DFT results

formula; symmetry; method; result; experimental value
BaCa(CO3)2; P2_1/m; r2SCAN meta-GGA; "elastic shear modulus 30 GPa; elastic modulus 77 GPa"; -
CuMoO4; I41/a; r2SCAN meta-GGA; "maximum local moment m_max 0.65 μ_B; μ_0M_s 0.00 T; min(E_non-FM) − E_FM -12 meV per magnetic atom"; -
alpha-CuAlCl4; -; an optimally tuned hybrid with spin-orbit coupling; calculated energy band gap 6.16 eV; optical gap = 4.39 eV (powder, diffuse reflectance)
Ba2ScRuO6; Fm-3m; r2SCAN+rVV10; enthalpy of formation -2.84 eV atom⁻¹; -